BiAuTe₂ in P3m1 was studied in DFT-PBEsol, where its volume equals 35 Å³ per atom. CuKO in C2/c (at 2.5 GPa) was studied in MACE-MPA-0 (machine-learned potential), where its volume equals 19 Å³ per atom. Experimentally, CuKO (I-4m2) at ambient pressure has a volume of 19.82 Å³/atom (diffraction). Within SevenNet-l3i5 (machine-learned potential), FeTiLa₂S₆ in Fm3̄m is found to have a volume of 20 Å³ per atom. Within rev-vdW-DF2, Ga4N3Sb in P3m1 (at 1 GPa) is found to have a volume of 15 Å³ per atom. ZnMgO₂ in P4/mmm (+1.5% biaxial strain in the (001) plane) was studied in rigid-ion Morse (force field), where its volume equals 9 Å³ per atom. Ga₄Sb₃Bi in Amm2 was studied in PET-OMAD-S (machine-learned potential), where its volume equals 29 Å³ per atom. Within PET-OMat-S (machine-learned potential), SnLi₈O₆ in P6₃cm is found to have a volume of 10 Å³ per atom. In experiments on SnLi8O6 (R-3), the volume is 8.77 Å³/atom (diffraction). Within DFT-PBE, Cu3Au-type ZnPt₃ is found to have a volume of 15 Å³ per atom. When it is measured, the volume is 14.75 Å³/atom (diffraction). Within PBE+D3, Sn₂ZnMgO₆ in R3 (-2% biaxial strain in the (0001) plane) is found to have a volume of 12 Å³ per atom. Within MS2, rocksalt HfN is found to have a volume of 11 Å³ per atom. As measured, it has a volume of 11.53 Å³/atom (diffraction). Within DFT-r2SCAN, CsCl-type CdTm is found to have a volume of 26 Å³ per atom. Experiment gives it a volume of 24.21 Å³/atom (diffraction). CuAu-ordered AlGaAs₂ in P4̄m2 was studied in PET-MAD-S 1.6 (machine-learned potential), where its volume equals 23 Å³ per atom. Within rigid-ion Morse (force field), TiSi₂O₆ in C222 is found to have a volume of 16 Å³ per atom. Within Stillinger-Weber (force field), 4H-ZnS in P6₃mc (started as P63mc (form 2)) is found to have a volume of 20 Å³ per atom. When it is measured, the volume is 19.81 Å³/atom (4-layer polytype, diffraction). InAuNiSn in P3m1 was studied in DFT-PBEsol, where its volume equals 19 Å³ per atom. Within DFT-PBEsol, SiSn in Imm2 is found to have a volume of 27 Å³ per atom. InAuCuZr₂ in Cmmm was studied in DFT-PBEsol, where its volume equals 19 Å³ per atom. Li2AsTaO6 in R3 was studied in DFT-PBE, where its volume equals 11 Å³ per atom. Within GFN1-xTB (tight binding), CuPt-ordered Ga₂PAs is found to have a volume of 23 Å³ per atom. In4GaP2Sb3 in R3m (+2.4% uniaxial strain along [0001]) was studied in PBE+D3(BJ), where its volume equals 31 Å³ per atom. Ga3Al3AsP5 in P1 (at 0.5 GPa) was studied in SevenNet-l3i5 (machine-learned potential), where its volume equals 21 Å³ per atom. Within SevenNet-l3i5 (machine-learned potential), Ag₃Co₃Fe₂ in P4mm is found to have a volume of 14 Å³ per atom. AlBNP in P6̄m2 was studied in PBE+D3, where its volume equals 15 Å³ per atom. Mg2CdZnS4 in Pm was studied in PET-OMAD-S (machine-learned potential), where its volume equals 22 Å³ per atom. In2AsSb in P3m1 was studied in DFT-PBE, where its volume equals 33 Å³ per atom. Within DFT-PBEsol, W₃Nb in Cmmm (-3% biaxial strain in the (001) plane) is found to have a volume of 16 Å³ per atom. Within GFN1-xTB (tight binding), B3 AgCl (+3% uniaxial strain along [110]) is found to have a volume of 28 Å³ per atom. In experiments on unstrained AgCl (Fm-3m), the volume is 21.33 Å³/atom (diffraction). CdHgZn2Te4 in P3m1 was studied in DFT-PBEsol, where its volume equals 31 Å³ per atom. Cd2HgZn3Te6 in P3m1 was studied in Stillinger-Weber (force field), where its volume equals 31 Å³ per atom. GaLiC in F4̄3m was studied in DFT-PBEsol (remark: doubtful), where its volume equals 10 Å³ per atom. W2S3Se in P2/m was studied in PBE+D3(BJ), where its volume equals 18 Å³ per atom. Pd in Fm3̄m was studied in DFT-PBE, where its volume equals 15 Å³ per atom. In experiments on it, the volume is 14.75 Å³/atom (diffraction).